Computed values

- AuAg9Bi2 in Cmmm, No. 65: r²SCAN volume 19.4 Å³/atom
- Nb4CoSi in P4/mcc, No. 124: PET-OMAD-S (machine-learned potential) volume 15.6 Å³/atom
- BaPbNb2O6 in P4/mmm, No. 123: GGA-PBEsol volume 13.3 Å³/atom
- ZrGeO4 in I41/a: rigid-ion Morse (force field) volume 10.5 Å³/atom; vs observed: volume = 10.41 Å³/atom (diffraction)
- SrCa2F6 in C2/m, No. 12: DFT-LDA volume 13.4 Å³/atom
- HfNbO4 in Pmmn, No. 59: PET-OMat-S (machine-learned potential) volume 11.1 Å³/atom
- 15R-zinc monosulfide: PET-OMat-S+D3(BJ) (machine-learned potential) volume 19.5 Å³/atom; vs observed: volume = 19.85 Å³/atom (15-layer polytype, diffraction)
- In3AlO6 in R3: r²SCAN volume 11.6 Å³/atom
- gallium monoarsenide: GGA-PBE volume 23.7 Å³/atom; vs observed: volume = 22.59 Å³/atom (diffraction)
- TlGaSeTe in R3m, No. 160: PBEsol+D3 volume 28.7 Å³/atom
- Mo2SSe3 in Pmn2_1, No. 31: r²SCAN+D3(BJ) volume 19.8 Å³/atom
- PtNi3 in P4/mmm, No. 123: PET-OMat-S (machine-learned potential) volume 12.1 Å³/atom
- ScIn3N4 in P-43m, No. 215: DFT-LDA volume 15.0 Å³/atom
- TiMoC in P3m1, No. 156: GGA-PBE volume 12.6 Å³/atom
- yttrium monoaluminate in P3m1, No. 156: GGA-PBEsol volume 11.8 Å³/atom; vs observed: YAlO3 (P63/mmc): volume = 12.34 Å³/atom (diffraction)
- Pd2PtNi3Ge2Si in Pm, No. 6: GGA-PBE volume 13.9 Å³/atom
- titanium trisulphide in P2_1/m, No. 11: rVV10 volume 19.1 Å³/atom; vs observed: volume = 18.12 Å³/atom (293 K, diffraction)
- LiIn2Ag in P4/mmm, No. 123: PET-OMat-S (machine-learned potential) volume 20.4 Å³/atom
- Mn3NiTi2O8 in R-3m, No. 166: SevenNet-0 (machine-learned potential) (remark: not the ground state) volume 11.6 Å³/atom
- germanium(IV) oxide in P6_3/mmc, No. 194: MACE-MPA-0 (machine-learned potential) volume 21.4 Å³/atom; vs observed: GeO2 (P42/mnm): volume = 9.20 Å³/atom (diffraction)
- MgZnO2 in P-4m2, No. 115: PET-OMat-S (machine-learned potential) volume 12.3 Å³/atom
- Bi4PO4Cl in C2/m, No. 12: MACE-MPA-0+D3(BJ) (machine-learned potential) volume 19.1 Å³/atom
- CuPt-ordered Ga2AsSb in R3m, No. 160: GGA-PBE volume 26.9 Å³/atom
- Ag2P2Te5S in C2, No. 5: PBE+D3 volume 28.3 Å³/atom
- GeSnSiN4 in Pm, No. 6: SevenNet-l3i5+D3(BJ) (machine-learned potential) volume 13.2 Å³/atom
- CdSnSb2 in R3m, No. 160: GGA-PBE volume 36.3 Å³/atom
- In3GaP4 in Pm: PET-MAD-S 1.6 (machine-learned potential) volume 24.3 Å³/atom
- GaB3Sb4 in Pmm2, No. 25: PET-OMat-S (machine-learned potential) volume 20.9 Å³/atom
- WMoS4 in C2/m, No. 12: vdW-DF-cx volume 17.6 Å³/atom
- AlBNAs in R3m, No. 160: PET-OMAD-S (machine-learned potential) volume 12.4 Å³/atom
- BaSrTiZrO6 in Pmmm: GGA-PBEsol volume 13.3 Å³/atom
- chalcopyrite zinc germanium diphosphide in I-42d, No. 122: GGA-PBE volume 20.8 Å³/atom; vs observed: volume = 20.05 Å³/atom (diffraction)